Calculated properties

compound	symmetry	case	theory	volume per atom [Å3/atom]	expt.
orthorhombic Mo4NiPtAg2	Pmm2	2 + 2 superlattice	DFT (PBEsol)	14.8	-
delafossite ScAgO2	-	-	DFT (r2SCAN)	13.9	-
tetragonal IrPd	P4/mmm	1 + 1 superlattice	PET-OMAD-S (machine-learned potential)	14.2	-
monoclinic TiSiN2O	Cc	-	DFT (PBEsol)	14.1	-
orthorhombic InI	Cmcm	-	PET-OMat-S+D3(BJ) (machine-learned potential)	35.8	volume 37.20 Å³/atom (diffraction)
tetragonal Fe2PdNi	P4/mmm	-	DFT (PBEsol)	12.0	-
tetragonal ordered PbHf0.5Zr0.5O3	P4mm	2 + 2 superlattice	SevenNet-l3i5 (machine-learned potential)	14.9	-
rhombohedral ordered Cd0.5Zn0.25Hg0.25S0.5Se0.5	R3m	1 + 1 superlattice	r2SCAN+D4	25.5	-
orthorhombic SiS2	-	-	PBE+D3(BJ)	23.8	volume 24.96 Å³/atom (diffraction)
orthorhombic ordered In0.5Ga0.25Al0.25P	Pmm2	-	GFN1-xTB (tight binding)	23.8	-
Ni4SiGe3	Pm	-	DFT (r2SCAN)	12.9	-
orthorhombic ordered Hf0.5Zr0.5O2	Pmma	2 + 2 superlattice	PET-MAD-S 1.6 (machine-learned potential)	14.2	-